Computed values

At the PET-OMAD-S (machine-learned potential) level, Li2VNbO6 in R3 shows a bulk modulus B_0 of 107 GPa. At the PBE level, CrV3O6 in R3m shows an average volume per atom of 18.7 Å^3/atom. At the r2SCAN+D3(BJ)-ATM level, InGaTe3 in R32 shows a D(E) averaged from about 0.2 eV below to about 0.2 eV above E_F of 0.127 states/eV per atom. According to PET-OMat-S (machine-learned potential), InRu in Pm-3m has an isotropic aggregate V_P of 4.799 km/s, an isotropic aggregate V_S of 2.516 km/s and a Debye characteristic temperature from elastic data of 326.3 K. According to r2SCAN, InGaAlP3 in Cm (under biaxial strain of +1.6% in the (100) plane) has an average volume per atom of 22.5 Å^3/atom. At the PBEsol level, Co3Ni5Ge2Si2 in P3m1 shows a ρ_calc of 8.538 g/cm3, a mean NN distance of 2.318 Å, a cell parameter a of 3.901 Å, a lattice parameter c of 9.911 Å and an average first-shell bond length around the Co site of 2.517 Å. At the r2SCAN level, an ultrathin sheet of C shows a WF of 4.28 eV. According to PBE, NiAs-type MoN in P63/mmc (+1.5% uniaxial strain along [1-100]) has a mean transverse normal strain of -0.365 %. According to LAK, PdNiSi2 in Pmn21 (under biaxial strain of +2% in the (010) plane) has a Fermi-level density of states of 0.275 states/eV per atom. At the PBE level, ZnMgSeTe in P3m1 shows an electron band mass of 0.10 m0. According to PET-OMat-S (machine-learned potential), DyPtBi in F-43m (+1% biaxial strain in the (001) plane) has a ΔE vs. the undeformed cell of 2.241 meV/atom and an avg. in-plane stress (+ = tension) of 1.412 GPa. At the MACE-MPA-0 (machine-learned potential) level, HfTi2VO8 in P2 (under biaxial strain of +1.6% in the (010) plane) shows an average volume per atom of 11.2 Å^3/atom. At the PET-OMAD-S (machine-learned potential) level, Ge2BiSc3Te8 in Pm (remark: without LO-TO splitting) shows a maximum zone-center phonon frequency (no LO-TO splitting) of 258 cm^-1. At the PBE+D3(BJ) level, Bi2S3 in R-3m (+1% strain applied along the [11-20] axis) shows a lattice parameter c of 27.25 Å, a ρ_calc of 6.697 g/cm3, a mean NN distance of 2.775 Å, a shortest S–neighbor distance in the first coordination shell of 2.728 Å, a distance from sulfur to the furthest atom in its first coordination sphere of 2.969 Å and a mean transverse normal strain of -0.334 %. In experiments on unstrained Bi2S3 (orthorhombic, Pnma), the density is 6.81 g/cm³. According to PBE, cubic ReO3 in Pm-3m (+2% uniaxial deformation along [001], cell otherwise fixed) has a ⟨v_F⟩ of 8.348 10⁵ m/s, a ΔE vs. the undeformed cell of 9.835 meV/atom and a longitudinal stress in uniaxial tension (+) or compression (−) of 11.29 GPa. At the LDA level, TaW3Si8 in C2/m shows a D(E) averaged from about 0.4 eV below to about 0.4 eV above E_F of 0.210 states/eV per atom. At the r2SCAN level, tetragonal Mo2B in I4/mcm (-1% biaxial strain in the (001) plane) shows a D(E) averaged from about 0.2 eV below to about 0.2 eV above E_F of 0.633 states/eV per atom, a ΔE vs. the undeformed cell of 4.169 meV/atom and an avg. in-plane stress (+ = tension) of -5.247 GPa. At the PBE0@PBE level, Bi2As4SeTe8 in Cm shows a calculated direct gap E_g,dir of 1.190 eV. At the r2SCAN+D4 level, an ultrathin sheet of InS (uniaxially strained in-plane by +0.8%, normal to a shortest lattice vector) (remark: doubtful) shows a hole eff. mass (directional harmonic avg.) of 3.496 m0. According to PBEsol, Cs2Pb2Br3Cl3 in R-3m (+2% biaxial strain in the (0001) plane) has a calculated direct gap E_g,dir of 1.493 eV. In the lab, unstrained CsPbBr1.5Cl1.5 (alloy, Pnma) shows a band gap of 2.6 eV (diffuse reflectance). According to PBEsol, Sc8AlInN10 in R-3m (3 GPa) has a calculated direct gap E_g,dir of 1.089 eV. According to PBE, ZnIn2Te4 in I-4 (-0.8% biaxial strain in the (001) plane) has a ΔE vs. the undeformed cell of 0.578 meV/atom and an avg. in-plane stress (+ = tension) of -0.321 GPa. According to HSE06@PBE, ReSSe in P-1 (ε_biax = +2% in the (001) plane, all other strains zero) has a calculated energy band gap of 1.53 eV. Experimentally, unstrained ReSSe (alloy, P-1) has an optical gap of 1.39 eV (exciton peak in optical absorption). At the PET-OMat-S (machine-learned potential) level, MnCo3 in R-3m (remark: without LO-TO splitting) shows a maximum zone-center phonon frequency (no LO-TO splitting) of 292 cm^-1. According to PET-OMAD-S (machine-learned potential), argutite (GeO2) has an average volume per atom of 9.4 Å^3/atom. Experiment gives GeO2 (P42/mnm) a volume of 9.26 Å³/atom (diffraction). According to PBE, scrutinyite-type SnO2 (remark: doubtful: it includes the strain energy of another functional's geometry) has a ΔH_f of -1.62 eV/atom. In experiments on SnO2 (cassiterite, P42/mnm), the formation enthalpy is -580.74 kJ/mol, or -2.0063 eV/atom (298 K). According to PBEsol, In2GaAlO6 in P-6m2 has a shear modulus (VRH average) of 82.84 GPa, an aggregate Young's modulus Y (VRH) of 217.2 GPa, a C11 of 288.5 GPa, a C12 of 153.5 GPa and a C13 of 136.0 GPa. According to PET-OMAD-S (machine-learned potential), La2ZnTi3O10 in I-4m2 (under biaxial strain of -0.8% in the (110) plane) has a ΔE vs. the undeformed cell of 1.004 meV/atom and an avg. in-plane stress (+ = tension) of -1.688 GPa. According to optB86b-vdW, Ir2TlSi2 in P-3m1 has a Fermi-level density of states of 0.279 states/eV per atom. According to PET-OMAD-S (machine-learned potential), KYAg10 in P6/mmm (+0.8% strain applied along the [1-100] axis) has an average volume per atom of 20.3 Å^3/atom. At the PBEsol+D3(BJ) level, Na5Sb5P6H2 in Cm shows a calculated energy band gap of 0.39 eV. According to SevenNet-l3i5 (machine-learned potential), YPtGa3 in I-4m2 (remark: without LO-TO splitting) has a maximum zone-center phonon frequency (no LO-TO splitting) of 263 cm^-1.